DFT results

formula, space group, case, method, remark, total magnetic moment per atom [μB/atom], expt.
cubic Ni20B6Sn3, Fm-3m, +3% [111] uniaxial strain, DFT-PBEsol, -, 0.00, -
ilmenite (TiFeO3), -, -, DFT-PBEsol, -, 0.80, -
Sr3V2IrO9, C2/c, -, DFT (r2SCAN), -, 0.07, -
rhombohedral KTiPI, R3m, -, DFT-PBE, -, 0.25, -
YFeO3, P63/mmc, +1.5% biaxial strain in the (0001) plane, DFT (r2SCAN), not the ground state, 1.00, -
orthorhombic FeSi2, Fmmm, -, RPBE, -, 0.00, -
monoclinic SrCo2P3, P21/c, -, DFT-PBE, -, 0.06, -
rhombohedral Ta4Mo2RuCo, R-3m, biaxially strained by -1% in the (0001) plane, DFT-PBEsol, -, 0.14, -
cubic perovskite SrCoO3, Pm-3m, biaxially strained by -2.4% in the (001) plane, hybrid DFT (HSE06), -, 0.41, SrCoO3 (Pm-3m): net moment 0.5 μB/atom (on a bulk sample)
tetragonal FePtNi6, P4/mmm, "(001) in-plane biaxial strain of -4.5%, no out-of-plane cell relaxation", DFT-PBEsol, -, 0.78, -
cubic KTlCr2F6, Fm-3m, biaxially strained by +1% in the (001) plane, AM05, -, 0.80, -
VS2, -, "freestanding sheet, ε_biax = -2.4% in plane", DFT (LDA), doubtful, 0.00, -
B2 MnNi, Pm-3m, -, DFT (r2SCAN), -, 2.39, -
Y2Ti2O3S3, P-4m2, at 5 GPa, DFT-PBE, -, 0.10, -
tetragonal RuCoSnAl, P4mm, "(001) in-plane biaxial strain of +2%, no out-of-plane cell relaxation", DFT (r2SCAN), -, 0.15, -
orthorhombic Co2Si, Pnma, -, DFT-PBEsol, -, 0.15, -
hexagonal LuFe6Sn6, P6/mmm, -, DFT-PBE, -, 0.00, -
tetragonal CoZnO2, P-4m2, -, DFT-PBE, -, 0.00, -
Sb2CoFeO6, R3, -, DFT-PBE, -, 0.50, -
tetragonal PrScAgZn, P4mm, -, WC, -, 0.62, -
MnZn13, C2/m, -, DFT-PBEsol, -, 0.10, -
rhombohedral CuTlC2O6, R-3, -, DFT-PBE, -, 0.03, -
triclinic Re2O4Cl5, P1, biaxially strained by +1.5% in the (001) plane, r2SCAN+rVV10, -, 0.09, -
tetragonal FeCoNi, I4mm, -, DFT-PBEsol, -, 1.64, "Fe0.3333Co0.3333Ni0.3333 (alloy, Fm-3m): saturation moment per atom 1.7 μB (5 K, SQUID magnetometry)"
hexagonal MoVSe4, P-6m2, -, DFT-PBEsol, -, 0.13, -
tetragonal MnSi2, I4/mmm, -, DFT-PBE, -, 0.31, -
tetragonal Ca2SbVO6, I4/m, -, DFT (LDA), -, 0.20, -
TiTaO4, Cmmm, -, WC, -, 0.07, -
FeAl, Pm-3m, -, WC, -, 0.35, -
tetragonal Ba2CuTeO6, I4/mmm, -, hybrid DFT (HSE06), -, 0.10, -
GdY3Ni4Sb4, P-43m, -, SCAN, -, 0.58, -
rhombohedral Sr3InFeO6, R-3c, -, DFT (r2SCAN), -, 0.00, -